Simulation summary

Compound	Space group	Case	Functional	Calculated band gap [eV]	experiment
cubic CaTiO3	Pm-3m	-	PBEsol	1.9	CaTiO3 (perovskite, Pnma): band gap = 3.49 eV (commercial sample)
ordered Sn0.5Ge0.5O2	P2/c	(001) surface, 10.1 Å thick layer	HSE06	2.2	-
ordered Sn0.5Ge0.5S2	I41/a	-	LDA	0.9	-
ordered Rb0.4K0.6Cl	C2/m	(010) surface, 5.3 Å thick layer	PBE0@PBE	6.2	-
InTe	I4/mcm	(101) surface, 8.1 Å thick layer	HSEsol	0.6	bulk InTe (tetragonal TlSe-type, I4/mcm): band gap = 0.4 eV (77 K, scanning tunnelling spectroscopy)
Pt4BiSb7	R3	-	r2SCAN	0.0	-
PbAs2O6	P-31m	(11-20) surface, 7.5 Å film	HSE06	4.4	-
lonsdaleite Si	-	-	HSE06@PBE	1.0	band gap = 1.2 eV (4-layer polytype, optical transmission)
ordered PdGe0.5Si0.5	Pmn21	(100) surface, 7.0 Å thick layer	revPBE	0.0	-
Ag6SiSb	Pmm2	-	rSCAN	0.0	-
rock-salt CaSe	-	(110) surface, 6.3 Å thick layer	revTPSS	1.4	bulk CaSe (NaCl type, Fm-3m): band gap = 3.85 eV (single crystal, 2 K, indirect, X conduction band to Gamma valence band)
AuIn2Sn2	Fmm2	(010) surface, 7.3 Å thick layer	PBEsol	0.0	-
wurtzite CdTe	P63mc	-	HSE03	1.4	CdTe (hexagonal, P63mc): optical gap = 1.41 eV (SILAR-grown polycrystalline film, 272 nm thick, grain size about 22 nm)
Sn3S2Se4	R3	-	PBE+D3	0.9	-
ordered AlP0.25Sb0.75	Pmm2	-	PBEsol	0.6	-
KBiO3	R-3c	(11-20) surface, 6.0 Å thick layer	HSE06@PBE	1.3	bulk KBiO3 (phase not stated): band gap = 2.04 eV